tetragonal Zr2RuHg [#123]; DFT (PBEsol); volume: 19 Å³ per atom
cubic ordered Ge0.5Si2.5N4 [#216], +0.8% uniaxial strain along [111]; GFN1-xTB (tight binding); volume: 9 Å³ per atom
TiRhPtAu [Pmmm]; DFT (PBEsol); volume: 15 Å³ per atom
tetragonal BaCaLa2Ir [#123]; PET-OMAD-S (machine-learned potential); volume: 37 Å³ per atom
Ag2Ga2GeO6 [C2/m]; vdW-DF3-opt1; volume: 13 Å³ per atom
tetragonal TaAgGa [#129]; r²SCAN+SOC; volume: 17 Å³ per atom
orthorhombic Cr5Mn [#65]; DFT (r2SCAN) (remark: doubtful); volume: 13 Å³ per atom
Ca3Sb2S4Te2 [R-3m]; rVV10; volume: 27 Å³ per atom
rock-salt SnSe [#225]; DFT-LDA; volume: 25 Å³ per atom [experiment: volume = 27.27 Å³/atom (diffraction)]
half-Heusler YPdSb [#216], -3.6% biaxial strain in the (001) plane; DFT (r2SCAN); volume: 23 Å³ per atom
Ca6MgCd3InGa [I4mm]; DFT (PBEsol); volume: 27 Å³ per atom
β-Mg3As2 [P-3m1]; hybrid DFT (HSE06); volume: 21 Å³ per atom [experiment: Mg3As2 (Pn-3m): volume = 22.70 Å³/atom (diffraction)]